Simulation summary

KLaAu4O8 in I-4, +2% biaxial strain in the (001) plane by BLYP+D3(BJ) -> calculated minimum direct band gap 1.685 eV
MnCoF4 in Cmmm, -0.8% uniaxial strain along [100] by DFT (PBEsol) -> DOS at the Fermi level 0.372 states/eV per atom, DOS spin polarization near EF 100 %, maximum local spin moment 4.478 μB, strain energy per atom 0.531 meV/atom, tension-positive uniaxial stress -1.109 GPa
Al7PAs6 in R3m, +1.2% uniaxial strain along [0001] by PET-OMat-S (machine-learned potential) -> strain energy per atom 1.307 meV/atom, tension-positive uniaxial stress 1.513 GPa
SbVSe4 in P-6m2, +2% biaxial strain in the (0001) plane, other dimensions held by PBE+D3(BJ) -> density of states within about 0.2 eV of the Fermi energy 0.451 states/eV per atom, DOS spin polarization near EF -5.44 %, maximum local spin moment 1.047 μB, strain energy per atom 7.073 meV/atom, mean in-plane stress σ∥ (positive = tensile) 2.331 GPa
BN in P-6m2, +2% biaxial strain in the (0001) plane by GLLB-SC -> calculated minimum direct band gap 7.389 eV; vs experiment: BN (hexagonal (layered), P63/mmc): smallest direct gap = 6.42 eV (film, 300 K, photocurrent excitation spectroscopy)
SnNbTe4 in P-6m2 by rev-vdW-DF2 -> density of states within about 0.2 eV of the Fermi energy 0.891 states/eV per atom
CdHg3S3Se in Amm2 by r2SCAN meta-GGA -> GH 14.61 GPa, E_Hill 40.35 GPa, Poisson's ratio (Hill) 0.381, longitudinal wave velocity of the polycrystalline aggregate 3.314 km/s, transverse acoustic velocity vT in polycrystalline form 1.454 km/s, Debye temperature derived from elastic moduli 163.5 K
HfSnSSe3, two-dimensional (2D) nanosheet, -1.5% biaxial strain in its plane by DFT (PBE) -> WF 5.8 eV
TiNbCo4 in F-43m, +1.5% biaxial strain in the (001) plane by SevenNet-l3i5 (machine-learned potential) -> volume 13 Å³/atom
InAu3O2 in Pmma by SevenNet-0 (machine-learned potential) -> K0 86 GPa
Sc4Se3Te3, sheet by revTPSS -> calculated bandgap energy 0.6 eV
ZrCu2Cd in Fm-3m by DFT (PBE) -> density of states within about 0.2 eV of the Fermi energy 0.367 states/eV per atom, average band velocity magnitude at EF 5.351 10⁵ m/s, GH 50.61 GPa, E_Hill 132.3 GPa, c11 153.2 GPa, c12 94.60 GPa